Simulation summary

- BeK5O3I in Ima2, #46: r2SCAN density 2.49 g/cm³, energy above competing phases 43 meV/atom, cohesive energy 3.45 eV/atom
- Zn2BaSb2 in Pnma, #62: r2SCAN+D3 volume 27.3 Å³/atom
- PtBa in P63/mmc, #194, ISPIN = 1: r2SCAN+rVV10 volume 29.9 Å³/atom; vs measured: PtBa (P63/mmc): volume = 30.01 Å³/atom (293 K, diffraction)
- Ta3Nd2LaO12 in P21, #4: r2SCAN+rVV10 (remark: 4f levels left out) calculated band gap 3.94 eV
- lead fluorosilicate (PbSiF6) in R-3, #148: r2SCAN density 6.06 g/cm³, energy above competing phases -54 meV/atom, cohesive energy 4.75 eV/atom
- TlB2F7 in C2, #5: r2SCAN0 formation energy -2.99 eV/atom
- L12 MnPd3 in Pm-3m, transition: Curie: PBE force theorem, mean field mean-field Curie temperature by the force theorem 273 K
- CrFeK6S6 in Cm, #8: r2SCAN formation energy -1.23 eV/atom
- Y4Fe3O12 in P-1: r2SCAN+U (remark: the magnetic order is undecided) net magnetic moment 0.00 μB/atom
- CsCr2As2 in I4/mmm: r2SCAN (remark: the magnetic order is undecided) net magnetic moment 1.40 μB/atom
- InNa3P2 in I-42d, #122: r2SCAN formation energy -0.52 eV/atom
- OsCrBa2O6 in Fm-3m, #225: r2SCAN+U net magnetic moment 0.00 μB/atom
- Ru7Nb9 in Pm-3m, #221: PBE volume 16.2 Å³/atom
- CaBa2I3Br3 in P3, #143: r2SCAN+rVV10 net magnetic moment 0.00 μB/atom
- RbVWBr6 in P312: r2SCAN+U+rVV10 formation energy -1.12 eV/atom
- Ru5WTa2B2 in P4/mbm, #127: r2SCAN volume 13.1 Å³/atom
- Tl2O in R-3m: r2SCAN+rVV10 net magnetic moment 0.00 μB/atom
- PbCdRh4Gd2 in P4/mmm, #123: r2SCAN formation energy -0.58 eV/atom
- La2C6Sb in P-3m1, #164: r2SCAN+rVV10 formation energy -0.45 eV/atom
- Pd3Hf2 in P4/mmm, #123, compare: mixture: PBEsol against the same mixture energy in PBEsol above the mixture of its competing phases 105 meV per atom
- LiLa2Mg in Fm-3m: r2SCAN calculated band gap 0.00 eV
- MoRbBr4 in P4/mmm, #123: r2SCAN+U+rVV10 volume 37.9 Å³/atom
- AuLiO2 in I4122, #98: r2SCAN volume 11.7 Å³/atom
- NiLa2H6 in P3m1, #156: r2SCAN with spin-orbit coupling spin splitting at the valence edge in r2SCAN 3 meV, spin splitting at the conduction edge in r2SCAN 32 meV, valley splitting of the valence edge in r2SCAN 3 meV
- Tl7Rb2Br9 in Amm2, #38: r2SCAN net magnetic moment 0.00 μB/atom
- Pa2O4S in R-3m, start: r²SCAN: G₀W₀@r2SCAN least direct gap by G0W0 from r2SCAN 3.20 eV, excess of the least direct gap over the band gap by G0W0 from r2SCAN 0.16 eV
- TeSeO4 in Ima2, #46: PBE volume 16.9 Å³/atom; vs measured: TeSeO4 (P1): volume = 15.14 Å³/atom (diffraction)
- ThCo2Ni3 in P6/mmm, double counting: fixed, kelvin: 600: PBEsol+DMFT at 600 K with a fixed double counting magnetic ions' share of the states at the poorer edge of the gap by DMFT, taken as 0 if there is no gap or a wide band sets it 0.0 %
- CoKF4 in P4/mbm, #127: r2SCAN+U largest atomic moment 3.10 μB, magnetisation 0.00 T, lead of parallel spins over the best other order -79 meV per magnetic atom
- AgBa2O3 in Immm, #71: r2SCAN volume 18.2 Å³/atom
- niobium dioxyfluoride (NbO2F) in P3121, #152: r2SCAN formation energy -3.10 eV/atom
- RhAu2MgO4 in C2/m, #12: r2SCAN formation energy -1.15 eV/atom